Simulation summary

With HSE06+D3, we obtain for C₁₈H₁₀F₂N₂ (P2₁/c) a theoretical minimum vertical band gap of 2.945 eV.
Calculations on InAlO₃ (R3c) (-3% biaxial strain parallel to (101̄0)) with HSE06 yield a theoretical minimum vertical band gap of 4.176 eV.
With PBEsol, we obtain for BaGa₂B₂O₇ (Cmcm) (-1.5% biaxial strain parallel to (001)) a theoretical minimum vertical band gap of 4.156 eV.
With HSE06, we obtain for CsY₂TlTe₄ (P6̄m2) (biaxially strained by +2.4% in the (0001) plane, cell otherwise fixed) a theoretical minimum vertical band gap of 2.651 eV, a hole effective mass (harmonic mean over directions) of 0.656 m0, a strain energy E_s of 8.683 meV per atom and an average in-plane stress (tensile positive) of 1.518 GPa.
With HSE06+D3(BJ), we obtain for ordered Ti₀.₈Zr₀.₂Se₂ (P3̄m1) (shear strain of +0.75% between the [11̄00] and [112̄0] directions) (remark: doubtful) a theoretical minimum vertical band gap of 0.688 eV.
With HSE06, we obtain for Ga₂AlN₂P (Imm2) (biaxially strained by +1% in the (010) plane, cell otherwise fixed) a theoretical minimum vertical band gap of 1.240 eV and a median optical transition energy of 6.896 eV.
With r2SCAN, we obtain for C₈H₈I₄ (P2₁/c) (+3% [010] uniaxial strain, lateral dimensions fixed) a theoretical minimum vertical band gap of 2.759 eV.
Calculations on HfSi₅N₈ (I4̄) (+2% biaxial strain parallel to (001)) with PBEsol yield a theoretical minimum vertical band gap of 3.165 eV.
With PBEsol, we obtain for Cd4STe3 (P-43m) (on the lattice of Hg4STe3) a theoretical minimum vertical band gap of 0.456 eV.
With TPSSh, we obtain for Bi2SbAsS6Se2 (P1) a theoretical minimum vertical band gap of 2.221 eV.
Calculations on pyrite PtN₂ (-1% biaxial strain parallel to (111)) with HSE06 yield a theoretical minimum vertical band gap of 2.908 eV, a hole effective mass (harmonic mean over directions) of 0.291 m0, a strain energy E_s of 3.547 meV per atom and an average in-plane stress (tensile positive) of -6.298 GPa.
With r2SCANh, we obtain for LuBiC₃N₆ (R3) (-2% biaxial strain parallel to (0001)) a theoretical minimum vertical band gap of 3.931 eV.
Calculations on Rb2ZrBr5Cl (I4mm) with PBEsol yield a theoretical minimum vertical band gap of 2.623 eV.
With r2SCAN, we obtain for Pb₂SiTeSe₃ (P2₁/m) (lattice parameters set to Ba₂SiTeSe₃ values) a theoretical minimum vertical band gap of 1.280 eV.
Calculations on C₁₈H₁₂Br₄ (P1̄) (-1.2% biaxial strain parallel to (001)) with M06-HF yield a theoretical minimum vertical band gap of 6.723 eV.
With r2SCAN0, we obtain for CsPbGeO3F (P-6m2) a theoretical minimum vertical band gap of 5.538 eV.
Calculations on W2MoSe6 (P-6m2) (at 1.5 GPa) with HSE06+D3 yield a theoretical minimum vertical band gap of 1.922 eV and a hole effective mass (harmonic mean over directions) of 0.815 m0.
Calculations on 36H-SiC (biaxially strained by -2.25% in the (0001) plane, cell otherwise fixed) with DD-PBE0 yield a theoretical minimum vertical band gap of 3.888 eV. Experimentally, unstrained SiC (3C, F-43m) has a smallest direct gap of 6.0 eV (298 K).
Calculations on ordered MoS₀.₅SeTe₀.₅ (P3m1) (+3% biaxial strain parallel to (0001)) with HSE06 yield a theoretical minimum vertical band gap of 0.705 eV.
With revTPSS, we obtain for tetragonal CsAuBr3 perovskite (I4/mmm) (-1.6% biaxial strain in the (001) plane) a theoretical minimum vertical band gap of 0.468 eV. Experiment gives unstrained CsAuBr3 (I4/mmm) a band gap of 1.6 eV (optical measurement).
With HSE12s, we obtain for Au3Cd2AsO6 (C2/m) a theoretical minimum vertical band gap of 1.076 eV.
With evGW0@PBEsol, we obtain for AlSeCl₇ (P1) a theoretical minimum vertical band gap of 5.803 eV.
With r2SCAN, we obtain for LiTaO3 (Pnma) (at 6 GPa) a theoretical minimum vertical band gap of 3.609 eV. As measured, LiTaO3 (R3c) at ambient pressure has a smallest direct gap of 4.9 eV (298 K).
With HSE06, we obtain for BiAlO₃ (R3̄c) a theoretical minimum vertical band gap of 3.725 eV.
With LDA, we obtain for Hf₃PtS₈ (P3̄m1) a theoretical minimum vertical band gap of 1.325 eV.
With B1WC, we obtain for Rb2Se5 (C2/m) a theoretical minimum vertical band gap of 1.896 eV.
Calculations on alpha-SnS (Pnma) (+0.8% biaxial strain parallel to (001)) with HSE06 yield a theoretical minimum vertical band gap of 1.816 eV. Experiment gives unstrained SnS (alpha-SnS, orthorhombic Pnma) a smallest direct gap of 1.39 eV (single crystal, 27 K, spectroscopic ellipsometry).
Calculations on B3 BeTe (shear strain of +4.5% between the [110] and [001] directions) with HSE06 yield a theoretical minimum vertical band gap of 3.938 eV, a strain energy E_s of 7.540 meV per atom and a stress in shear of 2.405 GPa. In the lab, unstrained BeTe (F-43m) shows a smallest direct gap of 4.1 eV (298 K).
With SCAN, we obtain for PbC₂O₄ (C2/c) (biaxially strained by +1.6% in the (010) plane, cell otherwise fixed) a theoretical minimum vertical band gap of 3.326 eV.
With HSE06, we obtain for RbAlP (C2/m) a theoretical minimum vertical band gap of 1.619 eV.
Calculations on Cs2HfClBr5 (I4mm) with HSE06 yield a theoretical minimum vertical band gap of 4.506 eV.
With GW (G0W0@HSE06), we obtain for HgSb₂SeSCl₂ (Cm) (+1% biaxial strain parallel to (100)) a theoretical minimum vertical band gap of 2.510 eV.